First-principles data

DFT (r2SCAN) gives the Sn2In2Co3(0 1 1) surface (Immm) a surface energy γ of 1.02 J/m^2.
r2SCAN+rVV10 predicts that the Sn4RuMg(0 0 1) surface (I4/mcm) has a work function Φ of 3.74 eV.
DFT (r2SCAN) predicts that Sr3Ti2O6 (I4/mmm) has a D_calc of 4.92 g/cm³, an energy above the lowest-energy combination of other phases of 49 meV atom⁻¹, a cohesive energy of 6.04 eV atom⁻¹ and an electronic density of states at the Fermi level N(EF) of 0.27 per eV per atom.
PBEsol+DMFT at 600 K with a fixed double counting gives Fe2GaAl (Pmmm) a share of the density of states projected onto magnetic ions at the poorer gap edge in dynamical mean-field theory (0 if there is no gap or a wide band sets it) of 0.00 %.
DFT (r2SCAN) predicts that Ga2Mg (P63/mmc) has a total magnetic moment per atom of 0.00 μB/atom.
DFT (r2SCAN) predicts that AlGaCu2S4 (I-4) has a D_calc of 3.96 g/cm³, an energy above the lowest-energy combination of other phases of 1 meV atom⁻¹ and a cohesive energy of 4.09 eV atom⁻¹.
DFT (r2SCAN) gives Co23Zr6 (Fm-3m) a total magnetic moment per atom of 1.15 μB/atom.
hybrid DFT (HSE06) gives Ge2SeS (P21/m) a theoretical band gap Eg of 1.54 eV. Experimentally, Ge2SeS (alloy, Pnma) has a band gap of 1.38 eV (polarised absorption and photoreflectance).